According to LDA, AlGa2N3 (space group Immm) ([001] axis strained uniaxially by +0.5%) has a calculated Eg of 1.1 eV. When AlGa2N3 (alloy, P63mc) is measured, the band gap is 4.09 eV (film, photoluminescence peak).
At the LDA level, ordered In0.8Al0.2As0.4Sb0.6 (space group R3m) shows a calculated Eg of 0.0 eV.
According to HSE06, orthorhombic lanthanum chromite (AFM, alternating (110) planes) has a calculated Eg of 4.4 eV. As measured, LaCrO3 (Pnma) has a band gap of 3.21 eV (powder).
At the HSE06 level, Ca4GeN4 (space group P21/c) shows a calculated Eg of 2.5 eV.
According to LDA, diiron carbide (Fe2C) (space group Pnnm) ((100) biaxial strain, ε = +1.5%) has a calculated Eg of 0.0 eV.
According to LDA, Ti2CSi (space group Pmmn) has a calculated Eg of 0.0 eV.
According to HSE06, CsInCl2 (space group Cmcm) (on the lattice of CsAgCl2) has a calculated Eg of 2.1 eV.
At the PBE+D3(BJ) level, LiLa4AgO8 (space group Cmmm) shows a calculated Eg of 1.1 eV.
At the PBE level, vacancy-ordered double perovskite potassium hexachlorotitanate shows a calculated Eg of 2.1 eV.
According to PBE, GeSc2SeTe3 (space group Imm2) (-1.2% biaxial strain in the (001) plane) has a calculated Eg of 0.3 eV.
According to PBEsol, rubidium niobate (RbNbO3) (space group P4mm) (remark: doubtful: the cells may differ in a second way, such as a distortion that only some of them made, so their differences needn't come from the stated change) has a calculated Eg of 1.7 eV.
At the HSE06 level, SnGe3Se4 (space group Pm) (-1.2% uniaxial strain along [010]) shows a calculated Eg of 1.0 eV.